Simulation summary

| Compound | Symmetry | System | Theory | Remark | Result | measured |
|---|---|---|---|---|---|---|
| GeBiSb₃Te₇ | P3m1 | - | rev-vdW-DF2 | - | volume 32.0 Å³ per atom | - |
| PbZnO₂ | P4/nmm | (001) in-plane biaxial strain of +3% | DFT-PBEsol | doubtful: the gap is so narrow that the bands may be inverted | hole mass (harmonic mean over directions) 0.769 m_e | - |
| TaNbW₅Mo | R3m | (0001) in-plane biaxial strain of -0.8% | DFT (r2SCAN) | - | strain normal to the (0001) plane 0.794 % | - |
| HfPtSe₄ | P2/m | (100) in-plane biaxial strain of +3% | PET-OMat-S+D3(BJ) (machine-learned potential) | - | energy relative to the unstrained cell 13.35 meV/atom; mean in-plane stress, positive in tension 3.051 GPa | - |
| LuTe | P-6m2 | - | DFT-PBEsol | - | calculated band gap 0.00 eV | - |
| Cu₄OS | P-43m | +1% uniaxial strain parallel to [111] | PET-OMAD-S+D3(BJ) (machine-learned potential) | - | energy relative to the unstrained cell -0.126 meV/atom; uniaxial stress, positive in tension -0.838 GPa | - |
| beta-Y2Si2O7 | C2/m | +1.12% shear strain between [010] and [100] | DFT-PBE | - | mean distance to the nearest neighbour 1.761 Å; shortest distance from Y to its first shell of neighbours 2.245 Å; longest distance from Y to its first shell of neighbours 2.334 Å | - |
| ZrSnSe₄ | P-3m1 | (0001) in-plane biaxial strain of +1.2% | PBE+D3(BJ) | doubtful: the gap is so narrow that the bands may be inverted | hole mass (harmonic mean over directions) 0.426 m_e | - |
| SnWO₅ | C2 | - | DFT-PBEsol | - | energy of formation -1.89 eV per atom | - |
| beta-MoSi₂ | P6₂22 | - | DFT-PBEsol | - | bulk modulus 222 GPa | MoSi2 (tetragonal, I4/mmm): bulk modulus 193.5 GPa (sample density 6.041 g/cm3, about 97% dense) |
| Na₂CoNiO₄ | P-3m1 | - | DFT-PBEsol | doubtful: it includes the strain energy of another functional's geometry | energy of formation -1.38 eV per atom | - |
| HfSi₃O₈ | Immm | - | SevenNet-l3i5 (machine-learned potential) | - | energy of formation -2.69 eV per atom | - |
| Sr₂FeB₆O₁₂ | P-1 | - | DFT (r2SCAN) | - | net moment 0.19 μB per atom | - |
| zinc-blende HgSe | - | (111) in-plane biaxial strain of -1.2% | Stillinger-Weber (force field) | without LO-TO splitting | top optical phonon 220 cm⁻¹ | unstrained HgSe (F-43m): highest zone-centre phonon 132 cm⁻¹ (far-infrared reflectivity) |
| MgZnO2 | Pmc21 | +3% uniaxial strain along [100], other dimensions held | DFT (r2SCAN) | without LO-TO splitting | top optical phonon 533 cm⁻¹ | - |
| Ni₂CuSn | P3m1 | (0001) in-plane biaxial strain of -4.5%, no out-of-plane cell relaxation | DFT-PBE | - | density of states within about 0.4 eV of the Fermi level 0.527 states/eV per atom; energy relative to the unstrained cell 69.82 meV/atom; mean in-plane stress, positive in tension -20.79 GPa | - |
| InGaN2 | P3m1 | - | DFT-PBEsol | - | volume 13.4 Å³ per atom | - |
| TiTaCu₆ | Pmm2 | - | DFT (r2SCAN) | - | lattice constant a 4.284 Å; lattice constant b 5.502 Å; lattice constant c 4.364 Å; density 9.849 g/cm³; mean distance to the nearest neighbour 2.524 Å; shortest distance from Ti to its first shell of neighbours 2.565 Å | - |
| Cu₃S₂Se | P3m1 | at a pressure of 3 GPa | rSCAN | - | density of states within about 0.2 eV of the Fermi level 0.758 states/eV per atom | - |
| CuMgHBr₂ | P2/m | - | MACE-MPA-0 (machine-learned potential) | - | energy of formation -0.52 eV per atom | - |
| TlPbI₃ | Pm-3m | - | DFT-PBEsol | - | shear modulus (Hill average) 6.02 GPa; Young's modulus (Hill average) 16.26 GPa; elastic constant C11 46.54 GPa; elastic constant C12 4.04 GPa; elastic constant C44 1.62 GPa; Poisson's ratio (Hill average) 0.351 | - |
| Ta₅MoC₆ | C2/m | at a pressure of 5 GPa | DFT-PBEsol | - | volume 10.7 Å³ per atom | - |
| Mg₂Cd₂Se₃Te | P3m1 | (0001) in-plane biaxial strain of +1.2% | DFT-PBE | - | volume 30.5 Å³ per atom | - |
| Sr₂HfTiO₆ | Amm2 | - | DFT (r2SCAN) | doubtful: it includes the strain energy of another functional's geometry | energy of formation -3.58 eV per atom | - |